{"compound": "carborundum", "space_group": "P3m1, no. 156", "method": "DFT (LDA)", "calculated density [g/cm³]": 3.220, "nearest-neighbor distance averaged over all atoms [angstrom]": 1.794, "unit-cell parameter a [angstrom]": 2.706, "c-axis lattice parameter [angstrom]": 9.781, "average distance from the C site to its 4 nearest neighbors [angstrom]": 1.683, "measured": "SiC (hexagonal, P63mc): density = 3.2 g/cm³ (300 K)"}
{"compound": "C4Fe13Lu4", "space_group": "Cmmm, no. 65", "method": "DFT-PBE", "max. atomic spin moment ms [μB]": 2.240}
{"compound": "zinc-blende mercury(II) selenide", "system": "(001) biaxial strain, ε = +1.5%", "method": "DFT-PBE", "remark": "without LO-TO splitting", "top zone-centre optical mode [1/cm]": 114, "measured": "unstrained HgSe (F-43m): highest zone-centre phonon = 133 cm⁻¹ (90 K, Raman scattering)"}
{"compound": "platinum", "method": "DFT-PBE", "density of states N(E) averaged over approximately EF ± 0.2 eV [states/eV per atom]": 1.863, "average electron speed at the Fermi level [10⁵ m/s]": 4.058}
{"compound": "AlAuO3", "space_group": "C2/c, no. 15", "method": "DFT-PBE", "harmonic mean of the directional hole effective masses [m₀]": 1.828}
{"compound": "Ba2O6SnTi", "space_group": "Fm-3m, no. 225", "system": "uniaxially strained by +1% along [001]", "method": "rigid-ion Morse (force field)", "E_strained − E_unstrained [meV per atom]": 0.654, "stress along the uniaxial loading direction (positive for tension) [GPa]": 1.548}
{"compound": "ZrAl2Sn", "space_group": "Pmm2", "method": "PET-OMat-S (machine-learned potential)", "enthalpy of formation [eV per atom]": -0.2}
{"compound": "MoN2V", "space_group": "P4/mmm, no. 123", "system": "same cell size and shape as NbVN2", "method": "DFT-PBE", "density of states N(E) averaged over approximately EF ± 0.2 eV [states/eV per atom]": 0.865, "average electron speed at the Fermi level [10⁵ m/s]": 3.450, "near-EF spin polarization [%]": 15.97, "max. atomic spin moment ms [μB]": 1.044}
{"compound": "GeN8Si5", "space_group": "Cc, no. 9", "method": "PBE+D3(BJ)", "harmonic mean of the directional hole effective masses [m₀]": 1.460}
{"compound": "NbReSe2Te2", "space_group": "P2/m", "method": "rev-vdW-DF2", "enthalpy of formation [eV per atom]": -0.3}
{"compound": "lithium selenoindate", "space_group": "P4/mmm, no. 123", "method": "PET-OMAD-S (machine-learned potential)", "atomic volume [Å3/atom]": 21}
{"compound": "rhombohedral Sb", "space_group": "R-3m", "method": "DFT-r2SCAN", "lowest zone-center optical phonon frequency (negative if imaginary) [1/cm]": 111.0}
{"compound": "CdO2Sn", "space_group": "P4mm, no. 99", "system": "same cell size and shape as SnZnO2", "method": "PBE+D3(BJ)", "CBM effective mass [m₀]": 0.34}
{"compound": "CNTaW", "space_group": "Pmn21, no. 31", "method": "revPBE", "density of states N(E) averaged over approximately EF ± 0.2 eV [states/eV per atom]": 0.088}
{"compound": "Bi2GeSb2Te7", "space_group": "P3m1, no. 156", "system": "under biaxial strain of +2% in the (0001) plane, other dimensions fixed", "method": "DFT (LDA)", "remark": "doubtful: the gap is so narrow that the bands may be inverted", "CBM effective mass [m₀]": 0.11}
{"compound": "lithium tetrabromopalladate", "space_group": "P4/mmm, no. 123", "method": "DFT-PBE", "harmonic mean of the directional hole effective masses [m₀]": 1.791}